First-principles data

DFT (PBE) run on monoclinic GaAlIn2Sb4 [Pm] finished: ΔH_f = -0.12 eV per atom
rev-vdW-DF2 run on tetragonal tin(IV) fluoride (SnF4) [I4/mmm], -0.8% biaxial strain in the (001) plane (remark: doubtful) finished: hole effective mass (harmonic mean over directions) = 3.102 m_e
revPBE run on monoclinic AlBNP [Cm], +1% uniaxial strain along [001], other dimensions held finished: density of states within about 0.2 eV of the Fermi energy = 0.132 states/eV per atom, E_strain = 0.998 meV per atom, stress along the uniaxial loading direction (positive for tension) = 2.594 GPa
DFT (PBEsol) run on orthorhombic NbCu3Se2S2 [Cmm2] (remark: doubtful) finished: CBM effective mass = 1.09 m_e
DFT (PBEsol) run on monoclinic Ga2Li2Se3S [Cm], -1% biaxial strain in the (001) plane finished: maximum distance from Ga to its first-shell neighbors = 2.554 Å, ε_zz (z normal to the (001) plane) = 1.021 %
PBE+D3(BJ) run on boehmite (HAlO2) [Cmc21] finished: cell volume per atom = 8.0 A^3/atom [experiment: volume 8.16 Å³/atom (diffraction)]
DFT-LDA run on B2 NiMn [Pm-3m], -4.5% uniaxial strain along [111] finished: net spin moment = 2.14 Bohr magnetons per atom
r²SCAN+D3(BJ) run on trigonal InB3N3P [P3m1] (remark: doubtful) finished: ΔH_f = 0.41 eV per atom
DFT (PBEsol) run on ReMo2S3Se3, 2D sheet, -0.75% biaxial strain in its plane (remark: doubtful) finished: work function = 4.08 eV
r2SCAN meta-GGA run on tetragonal Al2LuYO6 [I-42m] finished: computed energy band gap = 4.36 eV
r²SCAN+D3(BJ) run on monoclinic AuTeI [P21/c] (remark: doubtful) finished: hole effective mass (harmonic mean over directions) = 1.518 m_e
DFT (PBE) run on L12 Ni3Pt [Pm-3m] (remark: without LO-TO splitting) finished: ω_max(Γ) = 246 cm⁻¹